Computed values

According to PBEsol+DMFT at 600 K, α-manganese(II) telluride [P6_3/mmc] (double counting: following, kelvin: 600) has a magnetic-ion PDOS normalized to the total DOS at the poorer DMFT gap edge (0 when the gap is absent or determined by a wide band) of 0.0 %.
According to DFT-r2SCAN, Be5Cl4F6 [P-4] has a volume per atom of 20.2 Å³/atom.
At the r²SCAN+rVV10 level, MgGeO2(OH)2 [Pm] shows an E_form of -1.90 eV atom⁻¹.
At the r²SCAN+rVV10 level, LaOS [Cmce] shows an E_form of -2.94 eV atom⁻¹.
At the LAK level, LiCaP [P63/mmc] shows a mass density of 2.24 g/cm³.
At the r²SCAN+rVV10 level, Si4As2Te3 [P-3] shows a G-modulus of 12 GPa and an E-modulus of 29 GPa.
At the DD-r²SCANH with spin-orbit coupling level, Ca2RhNbO6 [P2_1/c] shows an excess of the smallest direct bandgap over the fundamental bandgap at the DD-r2SCANH level of 0.00 eV.
According to DFT-r2SCAN, TiTaZn [P4/nmm] has a volume per atom of 16.4 Å³/atom.
As measured, LiIO4 (P21/c) has a volume of 14.40 Å³/atom (diffraction). According to rev-vdW-DF2, lithium periodate (LiIO4) [P2/c] has a volume per atom of 11.3 Å³/atom.
According to DFT-r2SCAN, Na2MnH2O [Cc] has a volume per atom of 13.8 Å³/atom.
According to vdW-DF-cx, SrCa4Se5 [I4/mmm] has an E_form of -2.10 eV atom⁻¹.
According to DFT-PBE, SrZn2As2 [P-3m1] has a volume per atom of 22.9 Å³/atom.
At the r²SCAN+U level, Li4Fe3RuO8 [R-3m] shows a maximum local moment m_max of 3.94 μ_B, a magnetisation μ_0M of 1.28 T, a Fermi-level spin polarization magnitude of 100 % and an energy by which FM order is favored over the best competing order of 10 meV per magnetic atom.
At the DFT-r2SCAN level, MnFe4Co2 [R-3m] shows a mass density of 8.05 g/cm³, an energy of cohesion of 4.59 eV atom⁻¹ and a D(E_F) of 0.512 per eV per atom.
At the DFT-PBE level, SrZnCl4 [I4_1/a] shows an E_form of -1.85 eV atom⁻¹.
At the r²SCAN+U+rVV10 level, WBrCl2 [Cmcm] shows a volume per atom of 26.8 Å³/atom.